Formula, Space group, System, experimental value, Functional, Remark, Result
rhombohedral NaIrF6, "R-3, #148", "ε_[1-100] = -1.5%, uniaxial", "unstrained NaIrF6 (R-3): a = 5.37, c = 14.7 Å (powder XRD)", r2SCAN, doubtful: two programs disagree under PBEsol, lattice parameter c 14.95 Å; average Poisson strain 0.664 %
hexagonal Ga4Se3S, "P63mc, #186", +1.2% isotropic strain within the (0001) plane, "unstrained Ga4Se3S (alloy, P-6m2): highest zone-centre phonon 324.9 cm⁻¹ (300 K, Raman scattering)", HSE06+D3(BJ), without LO-TO splitting, highest Γ-point phonon frequency 336 cm⁻¹
hexagonal NaCdP, "P63/mmc, #194", -, -, PBEsol, -, atomic volume 22.2 A^3/atom
cubic K2TaRuO6, "Fm-3m, #225", -, -, SCAN, "not the ground state; doubtful: the run may have ended in a false, metastable or unconverged electronic or spin state", DOS within ~0.2 eV of E_F 0.566 states/eV per atom; largest local spin magnetic moment μ_spin 0.000 Bohr magnetons
rhombohedral CaHgBr2, "R-3m, #166", -, -, r2SCAN, -, calculated direct band gap 3.710 eV
monoclinic BaAgBiSe3, "P21/m, #11", -, -, HISS, -, calculated VBM–CBM gap 1.75 eV
tetragonal OsGa3, "P42/mnm, #136", -2.4% isotropic strain within the (001) plane, -, r2SCAN, -, ε_zz (z normal to the (001) plane) 2.449 %
orthorhombic B3As2Sb, "Imm2, #44", -, -, r2SCAN+D3(BJ)-ATM, -, calculated VBM–CBM gap 0.99 eV
hexagonal Zr2ZnN, "P63/mmc, #194", -, -, HSE12s, -, DOS within ~0.2 eV of E_F 0.332 states/eV per atom
orthorhombic stannic oxide, "Pnma, #62", -, SnO2 (P42/mnm): volume 11.92 Å³/atom (diffraction), r2SCAN+rVV10, -, atomic volume 11.5 A^3/atom
ScKTe2, P-421m, -, -, AM05, -, ΔE_f -0.97 eV per atom
orthorhombic NbPdGeSi, "Pmn21, #31", -, -, PET-OMat-S (machine-learned potential), -, softest optical mode frequency at q = 0 (negative if unstable) 93.14 cm⁻¹
orthorhombic CaPdCoP2, "F222, #22", -, -, PBEsol, -, magnetic moment 0.20 μ_B/atom
orthorhombic Ba2Y2Ag2S4TeSe, "Amm2, #38", -, -, r2SCAN, -, ΔE_f -1.79 eV per atom
trigonal Pt3CuAl2, "P3m1, #156", +3.6% isotropic strain within the (0001) plane, -, r2SCAN, without LO-TO splitting, highest Γ-point phonon frequency 393 cm⁻¹
tetragonal ZnGaAlS4, "I-4, #82", -, -, HSE06, -, lattice parameter a 5.338 Å; lattice parameter c 10.41 Å; mass per unit volume 3.251 g/cm³; average nearest-neighbor distance ⟨d_NN⟩ 2.281 Å; average distance from S to its 3 nearest neighbors 2.302 Å
orthorhombic Cd2HgSSe2, "Cmc21, #36", -, -, r2SCAN, -, softest optical mode frequency at q = 0 (negative if unstable) 27.16 cm⁻¹
tetragonal CuGa5Te8, "P-42m, #111", -, -, r2SCAN, -, atomic volume 30.4 A^3/atom
Ni5PdCu2, I4/mmm, -, -, r2SCAN, -, mass per unit volume 9.642 g/cm³; average nearest-neighbor distance ⟨d_NN⟩ 2.515 Å; lattice parameter a 5.030 Å; lattice parameter c 7.174 Å; average of the 12 shortest interatomic distances from the Ni site 2.522 Å
orthorhombic LaBiAl2O6, "Imm2, #44", -, -, SevenNet-0 (machine-learned potential), -, softest optical mode frequency at q = 0 (negative if unstable) -43.63 cm⁻¹
trigonal LaHfPd2Ga2, "P-3m1, #164", -, -, PBEsol+DMFT, -, largest long-lived d-shell local moment in the paramagnetic state 0.015 Bohr magnetons; largest equal-time local magnetic moment of any d shell 0.803 Bohr magnetons; quasiparticle mass enhancement factor m*/m_b 1.008
LaPtGaN, P4/nmm, -, -, HSE03, -, calculated VBM–CBM gap 0.00 eV
tetragonal Ba4BiTe2Br, "I4/mmm, #139", -, -, PBEsol, -, compression modulus 28 GPa
cubic ScAu5, "F-43m, #216", -, -, PBEsol, -, softest optical mode frequency at q = 0 (negative if unstable) -40.18 cm⁻¹
tetragonal RhIn2, "I4/mcm, #140", -, -, HSE06, -, compression modulus 28 GPa
cubic WMnFeAl, "F-43m, #216", -, -, MACE-MPA-0 (machine-learned potential), -, softest optical mode frequency at q = 0 (negative if unstable) 164.1 cm⁻¹
monoclinic Sc2NbPt6Ni3, "C2/m, #12", -, -, SevenNet-l3i5 (machine-learned potential), -, polycrystalline transverse sound velocity 2.110 km/s; elastic Debye temperature θ_D 286.1 K
orthorhombic Rb2PdF3I, "Amm2, #38", -, -, PET-MAD-S 1.6+D3(BJ) (machine-learned potential), -, Hill shear modulus 12.25 GPa; Young's modulus (Voigt–Reuss–Hill average) 31.91 GPa; Poisson's ratio (Voigt–Reuss–Hill average) 0.303; aggregate compressional wave velocity V_P 3.004 km/s; polycrystalline transverse sound velocity 1.597 km/s; elastic Debye temperature θ_D 187.4 K
cubic CsVF3, -, -, -, r2SCAN+D3(BJ), -, magnetic moment 0.00 μ_B/atom
thortveitite-type scandium pyrogermanate, -, +1.5% isotropic strain within the (100) plane, -, HSE06, -, calculated VBM–CBM gap 6.16 eV
chalcopyrite silver indium diselenide, "I-42d, #122", "ε_[110] = -1.5%, uniaxial", -, GAM, -, "strain energy per atom 0.867 meV per atom; σ (uniaxial, tension positive) -0.557 GPa"
LiSr2PO, P4/mmm, -, -, PBEsol+D3(BJ), -, ΔE_f -1.89 eV per atom